Simulation summary

(041)-oriented Al8Au3 surface in Cmmm
functional: r2SCAN
surface formation energy: 0.9 J m⁻²

O4VW in Pbcn
functional: r2SCAN
heat of formation: -2.4 eV per atom

Ir2SbP3 in P21
functional: r2SCAN+rVV10
magnetization M: 0.0 μB/atom

(110)-oriented AgCuMgS4Si surface in I-4, slab: large
functional: the study of adsorption in HSE06+D4 (starting from r2SCAN's structures)
N2 adsorption energy (HSE06+D4): -0.60 eV

Ni2O7Y2 in Fd-3m
functional: HSEsol
magnetization M: 0.0 μB/atom

NSnTa2Zr in P4/nmm
functional: r2SCAN
magnetization M: 0.0 μB/atom

B6Ca3Ge2O18Sn in P-1
functional: r2SCAN
modulus of rigidity (G): 70 GPa
Young's modulus: 179 GPa

α-O5V2 in Pmmn
functional: G0W0 with the Bethe-Salpeter equation (from r2SCAN)
remark: estimated for the indirect exciton, with the direct one at 2.57 eV
computed G0W0+BSE optical gap: 2.25 eV
observed: optical gap 2.35 eV (layered bulk O5V2, optical measurement from earlier literature)

Hf6N3Pt8 in P-3, NM calculation
functional: r2SCAN
computed band gap: 0.0 eV

B-type O3Y2
functional: r2SCAN
density: 5.45 g/cm3
decomposition energy ΔE_d (compound minus competing phases): 34 meV/atom
cohesive energy per atom: 7.19 eV per atom
observed: density 5.41 g/cm³ (monoclinic, theoretical (X-ray) density); O3Y2 (Ia-3): cohesive energy 7.21 eV per atom (with the zero-point motion left in, extrapolated to 0 K, from enthalpies of formation and atomisation)

ZrNbCoNiSi2 in Pmn21
functional: r2SCAN
density: 7.09 g/cm3
decomposition energy ΔE_d (compound minus competing phases): 23 meV/atom
cohesive energy per atom: 5.93 eV per atom
DOS(E_F): 0.18 per eV per atom

O40OsSn4Ti15 in P-1
functional: r2SCANh
computed band-gap energy (incl. SOC): 1.38 eV
density: 5.24 g/cm3
decomposition energy ΔE_d (compound minus competing phases): 33 meV/atom

NiS8W4 in P21/m
functional: r2SCAN
magnetization M: 0.0 μB/atom

ScNbBi2 in P-3m1
functional: r2SCAN+rVV10
heat of formation: -0.3 eV per atom

ScTiPd2Sn2 in P-4m2, (110) surface
functional: LDA
electron work function: 4.5 eV

Zr3AlN in Cmcm
functional: r2SCAN
magnetization M: 0.0 μB/atom

Pd5Sn8 in Pm-3m
functional: r2SCAN
heat of formation: -0.3 eV per atom

Co3Ni2Pt in C2/m
functional: r2SCAN
magnetization M: 1.2 μB/atom

As4B3Ba2Mg2N3Zn2 in P-1
functional: r2SCAN
magnetization M: 0.0 μB/atom

CdMg7O32S7W in Cm
functional: r2SCAN0
volume: 11 A^3/atom

(0001)-oriented ordered TaTe1.5S0.5 surface in P-3m1
functional: r2SCAN+rVV10
electron work function: 5.0 eV

Cs4Se3Zn in P213
functional: r2SCAN+rVV10
modulus of rigidity (G): 5 GPa
Young's modulus: 13 GPa

Fe2Ge2La in I4/mmm, compare: mixture
functional: LDA against the same mixture relaxed again
ΔE_LDA vs. competing-phase mixture: -93 meV/atom

In2O4Pb in Fd-3m
functional: r2SCAN
heat of formation: -1.6 eV per atom

HfIr5Ga2 in P4/mmm
functional: r2SCAN
volume: 15 A^3/atom

BeGa2O4 in R-3
functional: r2SCAN+rVV10
magnetization M: 0.0 μB/atom

Ti16Ge8O47Se in Pm
functional: HSE06
magnetization M: 0.0 μB/atom

ThSi2 in P6/mmm, (21-30) surface
functional: r2SCAN+rVV10
surface formation energy: 1.2 J m⁻²

Ag10Pt5Sn in R-3m
functional: r2SCAN
magnetization M: 0.0 μB/atom

Ba20CsO20 in P1
functional: r2SCAN+rVV10
density: 5.94 g/cm3
decomposition energy ΔE_d (compound minus competing phases): 39 meV/atom
cohesive energy per atom: 5.22 eV per atom

Ag2GeO3 in I4/m
functional: r2SCAN
density: 5.32 g/cm3
decomposition energy ΔE_d (compound minus competing phases): 70 meV/atom
cohesive energy per atom: 3.95 eV per atom

TaRe in Pm-3m
functional: r2SCAN
magnetization M: 0.0 μB/atom